* Ga2AlP2As (I4/mmm): GFN1-xTB (tight binding) Hill shear modulus 29.27 GPa, isotropic Young's modulus in the Voigt–Reuss–Hill (VRH) scheme 78.38 GPa, C11 115.9 GPa, C12 73.78 GPa, C13 50.51 GPa, C33 148.9 GPa
* Co5GaC2 (Immm), +1% biaxial strain in the (001) plane: DFT-PBEsol total magnetic moment per atom 0.00 μB per atom
* Co2TiAs2 (P-3m1), +1% uniaxial strain parallel to [1-100]: DFT (r2SCAN) density of electronic states g(E) within roughly 0.2 eV on either side of the Fermi level 0.731 states/eV per atom, strain energy 0.635 meV atom⁻¹, applied uniaxial stress (σ > 0 for tension) 1.535 GPa
* IrPtNi3Al5 (P4mm): DFT-PBEsol atomic volume 12.6 A^3/atom
* Ni5Co3Ge4 (P3m1): DFT (r2SCAN) (remark: doubtful: a missing or small moment may come from starting with too little spin, or none) density of electronic states g(E) within roughly 0.4 eV on either side of the Fermi level 0.729 states/eV per atom
* In3Ag3Y3SrBa2 (Imm2): HSE12 atomic volume 30.1 A^3/atom
* YTiBr6 (Fm-3m): DFT (r2SCAN) E_form -1.75 eV/atom
* TlAuTe2 (I-42d): PET-MAD-S 1.6 (machine-learned potential) atomic volume 34.7 A^3/atom
* MgTiO3 (Cmcm), on the lattice of MgSiO3: TPSS calculated minimum direct band gap 1.890 eV [measured: unstrained MgTiO3 (R-3): band gap = 3.7 eV (298 K)]
* Zn2Ir2La (I4/mmm): SevenNet-l3i5 (machine-learned potential) lowest zone-centre optic mode frequency (negative when imaginary) -34.06 cm^-1
* SrBaGeS4 (P21/m), -0.8% uniaxial strain parallel to [100]: DFT-PBEsol atomic volume 25.7 A^3/atom
* ordered In0.5Ga0.5P (P3m1), ε_biax = +0.75% in the (0001) plane: vdW-DF-cx reciprocal of the direction-averaged inverse hole effective mass 0.176 mₑ
* RuPt5 (Cmmm): DFT-PBEsol E_form 0.02 eV/atom
* Ag4Au3Sr2 (Fmmm), +0.75% uniaxial strain parallel to [001]: optB88-vdW density of electronic states g(E) within roughly 0.2 eV on either side of the Fermi level 0.340 states/eV per atom
* NiTa3 (Pm-3n), lattice fixed to that of Ta3Ru: PET-OMat-S (machine-learned potential) Hill shear modulus 66.91 GPa, isotropic Young's modulus in the Voigt–Reuss–Hill (VRH) scheme 175.8 GPa, C11 286.9 GPa, C12 92.92 GPa, C44 51.98 GPa, Poisson's ratio from the Hill-averaged bulk and shear moduli 0.314
* Mn8Ir (I4/mmm): DFT-PBEsol (remark: not the ground state; doubtful) E_form -0.03 eV/atom
* PbFCl-type yttrium sulfide fluoride: PET-OMAD-S+D3(BJ) (machine-learned potential) C44 64.10 GPa, Poisson's ratio from the Hill-averaged bulk and shear moduli 0.265, polycrystalline longitudinal sound velocity 6.380 km/s, v_t (polycrystal) 3.609 km/s, Debye temperature from elastic constants 481.0 K
* CoAg4 (Ibam), +1.5% uniaxial strain parallel to [100]: MS1 total magnetic moment per atom 0.38 μB per atom
* Ga2InZnBa (Imm2): hybrid DFT (HSE06) Debye temperature from elastic constants 259.6 K
* Ga4Al3InAs6P2 (Cm): GFN1-xTB (tight binding) atomic volume 22.9 A^3/atom
* SnNa2Br4 (Cmmm): SCAN+rVV10 (remark: doubtful) reciprocal of the direction-averaged inverse hole effective mass 1.187 mₑ
* Hf4Co (Ibam): DFT (r2SCAN) calculated E_g 0.00 eV
* ZnNa2Br4 (Cmmm): DFT-PBEsol atomic volume 27.8 A^3/atom [measured: ZnNa2Br4 (Pnma): volume = 29.81 Å³/atom (diffraction)]
* Ga4Si3GeO14 (R-3m): DFT-PBEsol E_form -2.17 eV/atom
* AgPd3AuNi (P-6m2): DFT (r2SCAN) atomic volume 15.4 A^3/atom
* Zr4IrRh3As4 (P-43m): DFT-PBEsol E_form -1.01 eV/atom
* CoMn (R-3m): GW (G0W0@PBEsol) (remark: not the ground state; doubtful) density of electronic states g(E) within roughly 0.2 eV on either side of the Fermi level 1.714 states/eV per atom, mean Fermi velocity ⟨v_F⟩ 2.934 10⁵ m/s
* ordered BaSn1.5Ge0.5 (Imm2): DFT-PBEsol volumetric mass density 5.962 g/cc, average nearest-neighbor distance 3.053 angstrom, lattice parameter a 4.803 angstrom, b-axis length 9.560 angstrom, length of lattice vector c 8.534 angstrom, average of the 3 shortest interatomic distances from the Sn site 2.839 angstrom
* SrHfN2O8 (P-3): DFT-PBEsol calculated E_g 3.79 eV
* Al2Co3 (R-3m), -0.8% uniaxial strain parallel to [0001]: DFT (r2SCAN) density of electronic states g(E) within roughly 0.2 eV on either side of the Fermi level 0.547 states/eV per atom, spin polarization around the Fermi energy -32.69 %, maximum site-projected spin moment 1.251 μ_B, strain energy 0.704 meV atom⁻¹, applied uniaxial stress (σ > 0 for tension) -2.238 GPa
* wolframite indium orthotantalate: MACE-MPA-0 (machine-learned potential) atomic volume 12.5 A^3/atom [measured: volume = 11.98 Å³/atom (diffraction)]
* Co2UP2 (P4/nmm): HISS (remark: doubtful) atomic volume 13.8 A^3/atom